According to r2SCAN meta-GGA, the (110) surface of La2CrGa6 (Fm-3m) (6.3 Å film) (remark: not the ground state) has a theoretical VBM–CBM gap of 0.00 eV. At the DFT (PBEsol) level, the (110) surface plane of Ni2AuCu intermetallic (P4mm, #99) (3.8 Å thick layer) shows a theoretical VBM–CBM gap of 0.00 eV. At the PBEsol+SOC level, Ta3V3SiGe2 (P-62m) shows a theoretical VBM–CBM gap of 0.00 eV. At the HISS level, the (11-20) surface of Cd2Zn3STe4 (R3m) (8.6 Å film) shows a theoretical VBM–CBM gap of 2.76 eV. According to HSE06 hybrid DFT, Rb4ThSe4 (rubidium thorium selenide) (P-1, #2) has a theoretical VBM–CBM gap of 2.36 eV. At the HSE06 hybrid DFT level, SrHg2InSb (strontium mercury indium antimonide) (C2/m, #12) shows a theoretical VBM–CBM gap of 0.00 eV. According to HSE06 hybrid DFT, the (010) surface plane of CaO2 (calcium oxide) (C2/c, #15) (5.3 Å thick layer) has a theoretical VBM–CBM gap of 2.71 eV. According to HSE06 hybrid DFT, the (110) surface plane of BaMgGe (barium magnesium germanide) (P213, #198) (5.1 Å thick layer) has a theoretical VBM–CBM gap of 0.76 eV. According to LAK, Sr2PdNiAs4 (strontium palladium nickel arsenide) (Pm, #6) has a theoretical VBM–CBM gap of 0.00 eV. According to HSEsol, a (110) film of Bi3SbS6 (roughly 8 angstroms thick, using the ordered phase's crystallographic axes, outermost sulfur atoms replaced by selenium) has a theoretical VBM–CBM gap of 1.14 eV. According to r2SCAN meta-GGA, K2NiF4-type Ca2GeO4 (I4/mmm, #139) has a theoretical VBM–CBM gap of 3.92 eV. At the HSE06 hybrid DFT level, the (10-10) surface plane of Hf6PdGa2 intermetallic (P-62m, #189) (6.7 Å thick layer) shows a theoretical VBM–CBM gap of 0.00 eV. According to HSE06 hybrid DFT, the (11-20) surface plane of ordered HfAs0.5P0.5 (R3m, #160) (10.9 Å thick layer) has a theoretical VBM–CBM gap of 0.00 eV. At the HSE06 hybrid DFT level, the (100) surface of Zr8Cu (I4/mmm) (4.7 Å film) shows a theoretical VBM–CBM gap of 0.00 eV. At the DFT (PBEsol) level, YAg3Pd8Bi4 intermetallic (I4/mmm, #139) shows a theoretical VBM–CBM gap of 0.00 eV. At the M06-2X level, GaSiO3 (P-31m, #162) shows a theoretical VBM–CBM gap of 7.55 eV. According to B1WC, Cu2MgTiSTe3 (Cm) has a theoretical VBM–CBM gap of 1.30 eV. According to optB88-vdW, Cr3Co intermetallic (Pm-3n, #223) has a theoretical VBM–CBM gap of 0.00 eV. According to HSEsol, the (11-20) surface plane of CoNi3 intermetallic (P-6m2, #187) (4.9 Å thick layer) has a theoretical VBM–CBM gap of 0.00 eV. According to r2SCAN meta-GGA, the (11-20) surface plane of Ba2AuCu intermetallic (R3m, #160) (11.4 Å thick layer) has a theoretical VBM–CBM gap of 0.00 eV. According to HSE06 hybrid DFT, the (001) surface plane of Ru2Ir3Co2 intermetallic (C2/m, #12) (15.6 Å thick layer) has a theoretical VBM–CBM gap of 0.00 eV. According to r2SCAN meta-GGA, the (110) surface plane of FeCo2Ni intermetallic (P4mm, #99) (5.2 Å thick layer) has a theoretical VBM–CBM gap of 0.00 eV. At the HSE06 hybrid DFT level, the (11-20) surface plane of BaLaAl2Ge2 (barium lanthanum aluminum germanide) (P-3m1, #164) (8.6 Å thick layer) shows a theoretical VBM–CBM gap of 0.00 eV. At the GW (G₀W₀@r²SCAN) level, the (110) surface plane of LiMgN (lithium magnesium nitride) (F-43m, #216) (7.0 Å thick layer) shows a theoretical VBM–CBM gap of 2.89 eV. As measured, bulk LiMgN (alloy, Fm-3m) has a band gap of 3.3 eV.